Task: estimate the WC result for a Ru(0001) slab (8.5 Å film).
Answer: electron work function 5.34 eV
In experiments on the (0001) surface of Ru (P63/mmc), the work function is 5.4 eV (hcp, single crystal, (0001) face).

Task: estimate the PBE+D3 result for the (100) surface of Cd5S2Se2Te (I-4m2) (8.6 Å film).
Answer: valence band maximum below the vacuum level 5.34 eV

Task: estimate the RPBE result for a Si₃GeSn₂(100) slab (Imm2) (8.3 Å film, hydrogen-capped).
Answer: E_vac − E_CBM 3.62 eV

Q: What does PBEsol give for the neutral point defect V_S in Al₃S₄ (Fd3̄m) (56-atom cell)?
A: The N(E) within ~0.4 eV of EF is 0.196 states/eV per atom.

Task: estimate the vdW-DF-cx result for a PtPdGeSi(010) slab (Pmc2₁) (18.5 Å film).
Answer: electron work function 4.67 eV

Task: estimate the LDA result for the (110) surface of zinc-blende ZnS (F-43m) (7.6 Å film).
Answer: E_vac − E_CBM 3.90 eV
In experiments on the (110) surface of ZnS (F-43m), the electron affinity is 3.8 eV ((110) face, photoemission ionisation energy minus band gap).

Task: estimate the PBE+D3(BJ) result for a sheet of HfSTe (P63mc) (2 layers).
Answer: electron work function 5.25 eV

Task: estimate the rev-vdW-DF2 result for the point defect As_Ge in WGeSi (I4mm) (1 in 9) (remark: doubtful: it includes the strain energy of another functional's geometry).
Answer: ΔE_sub 0.32 eV